Computed values

[r2SCAN+D3(BJ)] Te₄As₃PI₄ in No. 156, uniaxially strained by +2.4% along [11̄00] (remark: without LO-TO splitting): maximum zone-center phonon frequency (no LO-TO splitting) = 255 1/cm
[r2SCAN+D3(BJ)] CrIrSe in No. 63, using the CrIrTe cell parameters (remark: without LO-TO splitting): maximum zone-center phonon frequency (no LO-TO splitting) = 336 1/cm
[HSE] rocksalt InAs in No. 225, uniaxially strained by -4.5% along [110] (remark: without LO-TO splitting): maximum zone-center phonon frequency (no LO-TO splitting) = 130 1/cm; vs expt.: unstrained InAs (zinc blende, F-43m): highest zone-centre phonon = 218.7 cm⁻¹ (300 K, micro-Raman backscattering)
[GGA-PBEsol] HfTaO₄ in No. 109 (remark: without LO-TO splitting): maximum zone-center phonon frequency (no LO-TO splitting) = 678 1/cm
[GGA-PBEsol] KTaO₂ in No. 194 (remark: without LO-TO splitting): maximum zone-center phonon frequency (no LO-TO splitting) = 638 1/cm
[SevenNet-l3i5 (machine-learned potential)] Y₂La₂ON₃ in No. 6 (remark: without LO-TO splitting): maximum zone-center phonon frequency (no LO-TO splitting) = 460 1/cm
[r²SCAN] SiO₂ in No. 72, uniaxially strained by -1.2% along [100] (remark: without LO-TO splitting): maximum zone-center phonon frequency (no LO-TO splitting) = 1232 1/cm; vs expt.: unstrained SiO2 (P42/mnm): highest zone-centre phonon = 966.2 cm⁻¹ (Raman)
[GGA-PBEsol] Ga₇P₃AsSb₃ in No. 160 (remark: without LO-TO splitting): maximum zone-center phonon frequency (no LO-TO splitting) = 353 1/cm